Computed values

crystal; space group; system; method; result; experiment
IrNb7; R-3m; -; SevenNet-l3i5 (machine-learned potential); volume 18.0 Å³/atom; -
hexagonal Mn5Ge3; -; -1.2% biaxial strain in the (0001) plane; DFT-PBEsol; "a 6.939 angstrom; c lattice constant 4.905 angstrom; mass density 8.000 g/cm³; average nearest-neighbor distance 2.408 angstrom; minimum distance from Mn to its nearest neighbors 2.394 angstrom; maximum distance from Mn to its first-shell neighbors 2.976 angstrom"; unstrained Mn5Ge3 (hexagonal, P63/mcm): a = 7.184, c = 5.05 Å
CaAu2SiSe4; I222; -; hybrid DFT (HSE06); electron band mass 0.28 m_0; -
Y2Ca6O; Fm-3m; -; hybrid DFT (HSE06); computed band gap 0.00 eV; -
monoclinic ZrO2; -; -; GW (G0W0 from r²SCAN); computed minimum vertical band gap 5.358 eV; smallest direct gap 5.3 eV (monoclinic, electron energy loss spectroscopy)
SbInSeTe2; R3m; -; r²SCAN+D3(BJ); "mass density 6.298 g/cm³; average nearest-neighbor distance 2.921 angstrom; a 4.182 angstrom; c lattice constant 29.80 angstrom; average In-site bond length (6 nearest neighbors) 2.909 angstrom"; -
ordered Cs0.5Na0.5Br; P4/nmm; +1.5% biaxial strain in the (001) plane, other dimensions held; mTASK; electron band mass 0.43 m_0; -
SnBr2; Pnma; -1.5% uniaxial strain along [001]; DFT (LDA); electron band mass 0.44 m_0; -
Eu2Zn2SiGe; P-6m2; -; DFT-PBEsol; "a 4.231 angstrom; c lattice constant 8.146 angstrom; mass density 7.041 g/cm³; average nearest-neighbor distance 2.685 angstrom"; -
L12-ordered AgCu3; -; -; DFT-PBEsol; enthalpy of formation 0.08 eV per atom; -
hcp Mg; P63/mmc; +3% biaxial strain in the (0001) plane; DFT (r2SCAN); "a 3.266 angstrom; maximum distance from Mg to its first-shell neighbors 3.266 angstrom"; unstrained Mg (hcp, P63/mmc): a = 3.21, c = 5.21 Å (298 K)
BiHgBaNa; F-43m; +1.5% biaxial strain in the (111) plane; LMBJ; electron band mass 0.22 m_0; -